Calculated properties

- VSnO4 (space group I4_1md): AM05 V/N 11.2 Å3/atom
- ZnCdHfGeO6 (space group R3): PBE V/N 11.4 Å3/atom
- BaPbHf2O6 (space group I-42m): SevenNet-0 (machine-learned potential) V/N 14.5 Å3/atom
- Mg4SnSiO8 (space group F-43m): rigid-ion Morse (force field) V/N 10.8 Å3/atom
- halite (table salt): PET-OMat-S (machine-learned potential) V/N 23.1 Å3/atom; vs observed: volume = 21.99 Å³/atom (293 K, diffraction)
- 2H-SiC (space group P63mc): non-SCC DFTB (tight binding) V/N 10.6 Å3/atom; vs observed: volume = 10.34 Å³/atom (diffraction)
- BaSrMnSnO6 (space group P3m1): PBE V/N 15.2 Å3/atom
- 4H hexagonal elemental silver: PBE V/N 17.8 Å3/atom; vs observed: volume = 18.04 Å³/atom (diffraction)